First-principles data

Compound	Space group	Case	Theory	Remark	Result	lab value
WMoN2 (tungsten molybdenum nitride)	P3m1, trigonal	sheared by +1.5% between the [1-100] and [11-20] axes	r2SCAN	-	electronic density of states near the Fermi level (within about 0.4 eV) 0.360 states/eV per atom; strain energy 1.454 meV/atom; τ 3.049 GPa	-
ZrVO4 (zirconium vanadium oxide)	Pmc2_1, orthorhombic	lattice parameters set to TiVO4 values	PBEsol	-	electronic density of states near the Fermi level (within about 0.4 eV) 0.234 states/eV per atom; spin polarization around the Fermi energy 79.12 %; maximum local spin moment 0.716 Bohr magnetons	-
TaNbC (tantalum niobium carbide)	P3m1, trigonal	-	r2SCAN+rVV10	-	electronic density of states near the Fermi level (within about 0.4 eV) 0.305 states/eV per atom	-
Zr2Ti4NbN7	R-3m	+0.5% biaxial strain in the (0001) plane	LDA	-	electronic density of states near the Fermi level (within about 0.4 eV) 0.405 states/eV per atom	-
spinel MgNi2O4	-	-	PBE	-	electronic density of states near the Fermi level (within about 0.4 eV) 0.518 states/eV per atom; spin polarization around the Fermi energy 94.06 %; maximum local spin moment 0.784 Bohr magnetons	-
Mn-Fe-Ni compound Mn6FeNi7	P4/mmm, tetragonal	(001) biaxial strain, ε = -4.5%	WC	-	electronic density of states near the Fermi level (within about 0.4 eV) 0.809 states/eV per atom; spin polarization around the Fermi energy -40.38 %; maximum local spin moment 3.484 Bohr magnetons	-
Ti3B2Si	P63/mmc	+0.8% biaxial strain in the (0001) plane	PBE	-	electronic density of states near the Fermi level (within about 0.4 eV) 0.598 states/eV per atom; strain energy 0.824 meV/atom; half-trace of the in-plane stress tensor (compression negative) 1.791 GPa	-
HfMo2N3	P-3m1	-	WC	-	electronic density of states near the Fermi level (within about 0.4 eV) 0.374 states/eV per atom	-
WReSe3Te	Imm2, orthorhombic	-	PBE+D3(BJ)	doubtful	electronic density of states near the Fermi level (within about 0.4 eV) 0.444 states/eV per atom; spin polarization around the Fermi energy 20.47 %	-
MoReS2Te2	Imm2, orthorhombic	+2.4% (001) biaxial strain, out-of-plane dimension fixed	WC	-	electronic density of states near the Fermi level (within about 0.4 eV) 0.452 states/eV per atom	-
Ta2WReS8 (tantalum tungsten rhenium sulfide)	Pmm2, orthorhombic	+2% (010) biaxial strain, out-of-plane dimension fixed	LDA	-	electronic density of states near the Fermi level (within about 0.4 eV) 0.217 states/eV per atom	-
pyrite-type PdSe2	-	-	r2SCAN	-	electronic density of states near the Fermi level (within about 0.4 eV) 0.566 states/eV per atom	-
Nb3MoS8	Cm	+2.4% biaxial strain in the (100) plane	PBE+D3(BJ)	-	electronic density of states near the Fermi level (within about 0.4 eV) 0.532 states/eV per atom; strain energy 14.94 meV/atom; half-trace of the in-plane stress tensor (compression negative) 5.550 GPa	-
WGeSi	Amm2	-	r2SCAN	-	electronic density of states near the Fermi level (within about 0.4 eV) 0.138 states/eV per atom	-
ZrTaSi2 (zirconium tantalum silicide)	Pm, monoclinic	-	PBE	-	electronic density of states near the Fermi level (within about 0.4 eV) 0.443 states/eV per atom	-
Cd8STe7	Pmmm, orthorhombic	-	LDA	doubtful	electronic density of states near the Fermi level (within about 0.4 eV) 0.308 states/eV per atom	-
Ti2NbVSi8 (titanium niobium vanadium silicide)	Pmm2, orthorhombic	-	revTPSS	-	electronic density of states near the Fermi level (within about 0.4 eV) 0.429 states/eV per atom	-
Pb3C2Ge	P3m1	-	r2SCAN	-	electronic density of states near the Fermi level (within about 0.4 eV) 0.190 states/eV per atom	-
NbWMo2Ge8 (niobium tungsten molybdenum germanide)	Pmmm, orthorhombic	uniaxial strain ε = +1% along [100]	r2SCAN	-	electronic density of states near the Fermi level (within about 0.4 eV) 0.258 states/eV per atom	-
TiNbCN	Cm	-	r2SCAN	-	electronic density of states near the Fermi level (within about 0.4 eV) 0.330 states/eV per atom	-
Cu2PBr	P-6m2, hexagonal	at a pressure of 2 GPa	LDA	-	electronic density of states near the Fermi level (within about 0.4 eV) 0.343 states/eV per atom	-
Zr4Co7Ge6 (zirconium cobalt germanide)	Im-3m, cubic	uniaxial strain ε = -0.5% along [001]	PBE	-	electronic density of states near the Fermi level (within about 0.4 eV) 0.532 states/eV per atom; strain energy 0.255 meV/atom; σ_uniaxial (tensile > 0) -1.135 GPa	-
CeVO4	I41/amd	+0.8% biaxial strain in the (100) plane	PBE	doubtful	electronic density of states near the Fermi level (within about 0.4 eV) 0.765 states/eV per atom; spin polarization around the Fermi energy 86.07 %	-
paramelaconite (Cu4O3)	-	(001) biaxial strain, ε = -3%	PBE	-	electronic density of states near the Fermi level (within about 0.4 eV) 0.442 states/eV per atom; spin polarization around the Fermi energy 4.94 %; maximum local spin moment 0.291 Bohr magnetons; strain energy 8.568 meV/atom; half-trace of the in-plane stress tensor (compression negative) -3.529 GPa	unstrained Cu4O3 (I41/amd): ordered moment 0.46 μB (single crystal, for Cu, single-crystal neutron diffraction)